First-principles data

According to r2SCAN, B6 O18 Rh1 Sr6 Y1 [R-3] has a formation enthalpy of -2.96 eV/atom.

According to r2SCAN+rVV10, the (100) surface of Nb5Te4 [I4/m] has a surface energy of 0.64 J/m2.

At the r2SCAN level, B6 Co21 Ga2 [Fm-3m] shows a density of 8.53 g/cm^3, a formation energy with respect to competing phases of 33 meV atom⁻¹, a cohesive energy of 5.01 eV/atom and a total DOS at the Fermi energy of 0.89 per eV per atom.

According to r2SCAN+rVV10, Y2CuGe [Amm2] has an average volume per atom of 22.3 Å³/atom.

According to r2SCAN, Co2 Sc3 Si3 [Cmcm] has an elongation of the equilibrium crystal habit of 1.17, a Wulff shape flatness of 1.173, a Wulff area ratio A_{hkl}/A_total for the dominant form of 21 %, an area-weighted mean surface energy from the Wulff construction of 1.72 J/m2, an E_form (5 nm NP) of -0.588 eV/atom and a sphericity of the Wulff shape of 0.94.

According to r2SCAN+rVV10, Ga1 Ge1 Nb1(010) [Cmcm] has a surface energy of 1.42 J/m2.

At the r2SCAN level, S3 Y4 [Cmmm] (face: (2 0 1)) shows a (201) surface energy (lowest-energy termination) of 0.74 J/m2 and a Φ_(201) (most stable termination) of 2.56 eV.

At the r2SCAN+rVV10 level, Se2 Ta5 [I4/mmm] shows an elongation of the equilibrium crystal habit of 1, a Wulff shape flatness of 6.5, a Wulff area ratio A_{hkl}/A_total for the dominant form of 77 %, an area-weighted mean surface energy from the Wulff construction of 0.66 J/m2, an E_form (5 nm NP) of -0.297 eV/atom and a sphericity of the Wulff shape of 0.55.

According to r2SCAN+rVV10, K2 Se3 Si1 [P-1] has an average volume per atom of 30.0 Å³/atom.

According to r2SCAN, As1 O4 Pb1 Rb1 [Pnma] has a bulk modulus K of 26 GPa.

According to r2SCAN+U ΔSCF, scaled to measurement, Lu2 O7 Si2 [P43212] has an estimated E_abs (Ce³⁺, lowest 4f→5d) of 3.54 eV.

At the r2SCAN+rVV10 level, Mg2 P2 Se6(001) [C2/m] shows an E_vac − E_VBM of 6.24 eV.

At the r2SCAN with the RPA's correction level, a neutral O vacancy in YVO4 [I41/amd] shows an O vacancy formation energy with RPA correction of 5.40 eV.

According to r2SCAN, Hf3 Se2 [P63/mmc] has a bulk modulus K of 129 GPa.

According to r2SCANh, Ba7Cu16MnO16 [I-42m] has a theoretical VBM–CBM gap of 2.28 eV.

At the r2SCAN level, a neutral Zn-site vacancy in Co2 S4 Zn1 [Fd-3m] (in the zinc-rich limit) shows a defect formation energy of 3.06 eV.

At the PBEsol level, EuPd3B [Pm-3m] shows a formation enthalpy of -0.53 eV/atom.

At the r2SCAN level, a dilute Ga solute in N1 Ta2 Zr1 [P4/nmm] shows a heat of solution of gallium on the tantalum sublattice of -0.07 eV, a heat of solution of gallium on the tantalum sublattice at the solubility limit of 0.85 eV and a Ga_Ta defect relaxation volume ΔV_rel of -3.0 Å3.

At the HSE06 level, Fe1 Li24 Nb7 O28 [P1] shows a theoretical VBM–CBM gap of 1.46 eV.

At the r2SCANh level, Ag8HfGe3Se4S8 [Cm] shows a formation enthalpy of -0.44 eV/atom.

At the r2SCAN+U ΔSCF, scaled to measurement level, viitaniemiite (NaCaAl(PO4)(OH)F2) shows an estimated E_abs (Ce³⁺, lowest 4f→5d) of 3.97 eV.

At the derived from HSE06, and from the study of doping limits (r2SCAN, against HSE06's band edges) level, TiO2-II [Pbcn] shows a Fermi energy range ΔEF between the two doping limits of 2.85 eV.

At the r2SCAN level, Cu shows an average volume per atom of 11.4 Å³/atom. As measured, it has a volume of 11.50 Å³/atom (diffraction).

At the HSE06 level, B4 Ca1 S7 [Pmn21] shows a theoretical minimum direct band gap of 3.82 eV.